DFT results

crystal & space group & system & functional & result & measured \\
\hline
CdCr$_2$S$_4$ thiospinel & - & - & DFT (r2SCAN) & mean atomic volume 19 Å3/atom & volume = 19.05 Å³/atom (diffraction) \\
CsYMnSe$_3$(010) & #63 & - & DFT (r2SCAN) & surface energy σ 0.3 J/m2 & - \\
Ho$_6$NiSe$_5$(10-1) & #12 & non-spin-polarized & DFT (r2SCAN) & surface energy σ 0.8 J/m2 & - \\
Mn$_2$Sn$_3$O$_8$ & #12 & - & DFT (r2SCAN) & B$_0$ 131 GPa & - \\
FeCo$_3$Al$_2$(10-13) & #164 & - & DFT (r2SCAN) & surface energy σ 2.5 J/m2 & - \\
MgRh$_8$Sn$_2$ & #71 & - & DFT (r2SCAN) & mean atomic volume 16 Å3/atom & - \\
LaPdPtGa$_2$(100) & #129 & - & DFT (r2SCAN) & WF 3.9 eV & - \\
Pt$_5$Te$_4$ & #14 & - & r2SCAN+rVV10 & crystal density 12.72 g/cm3; energy relative to competing phases 6 meV atom⁻¹; crystal binding energy relative to isolated atoms 4.83 eV atom⁻¹; electronic DOS g(E$_F$) 0.32 per eV per atom & - \\
MnIn3 & P42/mnm & - & DFT (r2SCAN) & shear modulus 30 GPa; modulus of elasticity 73 GPa & - \\
SrAgP & #194 & - & DFT (r2SCAN) & shear modulus 39 GPa; modulus of elasticity 98 GPa & - \\
TiSe & #187 & - & DFT (r2SCAN) & mean atomic volume 17 Å3/atom & TiSe (P63/mmc): volume = 17.06 Å³/atom (diffraction) \\
L12 Fe3Al & Pm-3m & - & DFT (r2SCAN) & mean atomic volume 12 Å3/atom & - \\